Compound	Functional	Elastic constant C33 [GPa]	Elastic constant C44 [GPa]	Elastic constant C66 [GPa]	experiment
AlB2-type titanium diboride	HSE06	494	279	318	C33 440 GPa (single crystal), C44 250 GPa (hexagonal, single crystal, 298 K), C66 299 GPa (single crystal, 300 K, rectangular parallelepiped resonance)